First-principles data

Calculations on cubic LuCu6N8 (lutetium copper nitride) (Fm-3m) with r2SCAN yield a formation energy of 0.61 eV atom⁻¹.
Calculations on tetragonal Sr3Zn intermetallic (P4/mmm) ((001) plane strained biaxially by +3%) with r2SCAN yield an ε_⊥ (normal to the (001) plane) of -2.695 %.
Calculations on RhNiCu2Al4 (Amm2) with MN12-SX yield a theoretical band gap E_g of 0.00 eV.
With GW (G0W0 from PBE), we obtain for powellite (CaMoO4) (applied [110]–[001] shear of +2.25%) a theoretical minimum direct band gap of 5.598 eV. Measurements on unstrained CaMoO4 (tetragonal scheelite, I41/a) find a band gap of 3.79 eV (powder, UV-vis diffuse reflectance).
With PBEsol, we obtain for MnFe5Al4 (P4/mmm) (remark: doubtful) a density of electronic states g(E) within roughly 0.2 eV on either side of the Fermi level of 1.132 states/eV per atom, a DOS spin polarization near E_F of 35.39 %, a maximum spin magnetic moment on a single atom of 1.860 μ_B, a magnetocrystalline anisotropy per atom (positive favours an easy axis over an easy plane) of -0.018 meV atom⁻¹, a MAE density (easy axis if positive) of -0.262 MJ/m³ and a μ_orb of the most magnetic element of 0.013 μ_B.
With LDA, we obtain for tetragonal YFeB (yttrium iron boride) (P4/nmm) (remark: doubtful) a softest optical mode frequency at q = 0 (negative if unstable) of 111.6 1/cm.
Calculations on trigonal Al3AsGa3N5 (P3m1) with SevenNet-0 (machine-learned potential) (remark: without LO-TO splitting) yield an ω_max(Γ) of 747 1/cm.
With PET-OMAD-S (machine-learned potential), we obtain for orthorhombic YPtAlGe (yttrium platinum aluminum germanide) (Cmcm) ((001) plane strained biaxially by -3%) a V/N of 18.5 Å3/atom.
Calculations on rhombohedral Cu6Se (copper selenide) (R-3m) with r2SCAN yield a theoretical band gap E_g of 0.00 eV.
With SevenNet-l3i5 (machine-learned potential), we obtain for cubic AsBaO3 (Fm-3m) a bulk modulus B_0 of 119 GPa.
Calculations on monoclinic LuAlCl6 (lutetium aluminum chloride) (C2) with PET-OMAD-S+D3(BJ) (machine-learned potential) yield a bulk modulus B_0 of 15 GPa.
With rMS-RPBEl, we obtain for monoclinic C7H8S (P21) (P = 2 GPa) a hole effective mass m_h* harmonically averaged over directions of 8.932 m_0.
With PBEsol, we obtain for NiAs-type VS (P63/mmc) a V/N of 12.8 Å3/atom. Measurements on it find a volume of 14.21 Å³/atom (diffraction).
With MACE-MPA-0 (machine-learned potential), we obtain for tetragonal Mg5Sc3 intermetallic (I4/mmm) a formation energy of -0.03 eV atom⁻¹.
Calculations on orthorhombic Sc4SeTe3 (Cmmm) (+2.4% uniaxial strain parallel to [100]) with PBEsol yield a V/N of 23.3 Å3/atom.
Calculations on HfZrPtTe6 (Cm) with r2SCAN+rVV10 yield a crystallographic density D_x of 7.653 g cm⁻³, an average nearest-neighbor distance of 2.759 Å, a lattice constant a of 15.37 Å, a b-axis length of 3.988 Å, a lattice parameter c of 9.161 Å and a conventional unit cell angle β of 108.1 degrees.
With HSE06, we obtain for RhSn2 (Cmce) (+1% biaxial strain in the (010) plane) a theoretical band gap E_g of 0.00 eV. In experiments on unstrained RhSn2 (C16, I4/mcm), the band gap is 0 eV (a metal, no gap).
Calculations on hexagonal LaFe2Pb intermetallic (P63/mmc) with r2SCAN (remark: doubtful) yield a V/N of 22.9 Å3/atom.
Calculations on InScB2N4 (P3m1) with GW (G0W0 from r2SCAN) yield a theoretical band gap E_g of 2.25 eV.
With mBEEF, we obtain for tetragonal Nb2MoWS10 (niobium molybdenum tungsten sulfide) (P-4m2) (remark: doubtful) a density of electronic states g(E) within roughly 0.4 eV on either side of the Fermi level of 0.376 states/eV per atom.
With N12, we obtain for tetragonal WNi8 intermetallic (I4/mmm) (-2.4% uniaxial strain parallel to [100]) a density of electronic states g(E) within roughly 0.2 eV on either side of the Fermi level of 1.094 states/eV per atom, a strain-induced change in total energy of 5.649 meV atom⁻¹ and a uniaxial stress σ (positive in tension) of -7.082 GPa.
Calculations on trigonal GeO8Si2Zr (P3) with r2SCAN yield an electron effective mass m* of 0.64 m_0.
Calculations on trigonal Hg2SSe2Zn (P3m1) (P = 1.5 GPa) with r2SCAN yield a lattice constant a of 3.861 Å, a lattice parameter c of 9.671 Å, a crystallographic density D_x of 8.731 g cm⁻³, an average nearest-neighbor distance of 2.709 Å, a smallest first-neighbour distance of mercury of 2.800 Å and a first-shell Hg bond distance (max.) of 2.838 Å.
With AM05, we obtain for TiWAl10 (P312) a net magnetic moment μ of 0.00 Bohr magnetons per atom.